First-principles data

Task: estimate the r²SCAN+rVV10 result for YAl3Te4 (I422) (on the lattice of YIn3Te4).
Answer: density of states N(E) averaged over approximately E$_{F}$ ± 0.2 eV 0.680 states/eV per atom

Task: estimate the MACE-MPA-0 (machine-learned potential) result for Ga$_{2}$In$_{3}$N$_{5}$ (R$\bar{3}$m).
Answer: wavenumber of the lowest-lying optical phonon at the Brillouin zone centre (negative if imaginary) -131.5 cm-1

Task: estimate the PBEsol result for HfMoN2 (P-6m2) (-2% biaxial strain in the (0001) plane).
Answer: wavenumber of the lowest-lying optical phonon at the Brillouin zone centre (negative if imaginary) 116.4 cm-1

Q: What does PBE give for GaFe$_{3}$Mn$_{3}$Si (R3m) (+1.5% [0001] uniaxial strain) (remark: doubtful)?
A: The V/N is 12 A^3/atom.

Q: What does revPBE give for PbMg (Pmma) (remark: doubtful)?
A: The density of states N(E) averaged over approximately E$_{F}$ ± 0.2 eV is 0.420 states/eV per atom.

Task: estimate the revPBE+D3(BJ) result for InNaO$_{2}$ (R$\bar{3}$m).
Answer: electron band mass 0.30 mₑ

In experiments on unstrained AlCsO2 (Fd-3m), the volume is 16.60 Å³/atom (diffraction).
Task: estimate the PBEsol result for AlCsO$_{2}$ (Fd$\bar{3}$m) ((001) in-plane biaxial strain of +2%).
Answer: V/N 17 A^3/atom

Task: estimate the PBE result for SnPbSeTe (R3m) ((0001) in-plane biaxial strain of -3.6%).
Answer: energy difference ΔE with respect to the unstrained lattice 17.13 meV/atom and ⟨σ$_{∥}$⟩ (tension positive) -2.468 GPa

Q: What does PBE+D3(BJ) give for Sn$_{2}$VSe$_{6}$ (P$\bar{3}$m1) (+1.12% [11$\bar{2}$0]/[0001] shear strain)?
A: The density of states N(E) averaged over approximately E$_{F}$ ± 0.2 eV is 0.365 states/eV per atom, the degree of spin polarisation around E$_{F}$ is 69.03 %, the largest local magnetic moment (spin contribution) is 1.451 Bohr magnetons, the energy difference ΔE with respect to the unstrained lattice is 0.112 meV/atom and the σ$_{shear}$ is 0.136 GPa.

In the lab, ZrSi (Cmcm) shows a volume of 17.49 Å³/atom (diffraction).
Task: estimate the PBE+D2 result for ZrSi (F-43m).
Answer: V/N 27 A^3/atom

Task: estimate the PBE result for GaAlN$_{2}$ (R3m).
Answer: V/N 11 A^3/atom

Task: estimate the PBEsol result for MgTi2P2Cl2 (Cm).
Answer: density of states N(E) averaged over approximately E$_{F}$ ± 0.2 eV 0.729 states/eV per atom

Task: estimate the BLYP result for ScTaPd2Ge2 (R3m) (remark: doubtful).
Answer: m$_{h}$* (harmonic average over directions) 0.821 mₑ

Task: estimate the HSE06@PBE result for an atomically thin sheet of As$_{2}$Te$_{3}$ (in-plane strain: +4.8%, biaxial).
Answer: ionization energy 5.3 eV

Q: What does SevenNet-0 (machine-learned potential) give for Au$_{2}$Mg (Fd$\bar{3}$m)?
A: The wavenumber of the lowest-lying optical phonon at the Brillouin zone centre (negative if imaginary) is -32.20 cm-1.

Q: What does r2SCAN give for SiGe$_{5}$ (I$\bar{4}$m2)?
A: The formation energy from the elements is 0.0 eV per atom.

Q: What does PBEsol give for SrAl2TiO6 (R32) (remark: without LO-TO splitting)?
A: The maximum zone-center phonon frequency (no LO-TO splitting) is 821 cm-1.

Q: What does AM05 give for TiWVN3 (Imm2)?
A: The formation energy from the elements is -1.2 eV per atom.

Experiment gives unstrained ZrCl3 (C2/m) a volume of 40.84 Å³/atom (diffraction).
Task: estimate the LDA result for ZrCl$_{3}$ (P6$_{3}$/mcm) ((0001) in-plane biaxial strain of -0.8%).
Answer: V/N 23 A^3/atom

Q: What does LDA+SOC give for half-Heusler TaFeSb (F-43m) (+1.5% uniaxial strain along [110]) (remark: doubtful)?
A: The m$_{h}$* (harmonic average over directions) is 0.991 mₑ.

Q: What does PBEsol give for GaInP$_{2}$ (P3m1) (+2% [11$\bar{2}$0] uniaxial strain)?
A: The V/N is 23 A^3/atom.

Task: estimate the PET-OMat-S (machine-learned potential) result for AlInGaN$_{3}$ (P4mm).
Answer: wavenumber of the lowest-lying optical phonon at the Brillouin zone centre (negative if imaginary) 66.65 cm-1

Q: What does PBE+U give for V$_{3}$SrO$_{8}$ (P2$_{1}$/m)?
A: The unit-cell edge length a is 7.599 Å, the cell parameter along the b axis is 5.640 Å, the lattice parameter c is 8.178 Å and the β (conventional cell) is 110.5 degrees.

Task: estimate the PBE result for Co$_{2}$FeSi$_{6}$ (P$\bar{3}$m1) (+2% [0001] uniaxial strain).
Answer: density of states N(E) averaged over approximately E$_{F}$ ± 0.2 eV 0.518 states/eV per atom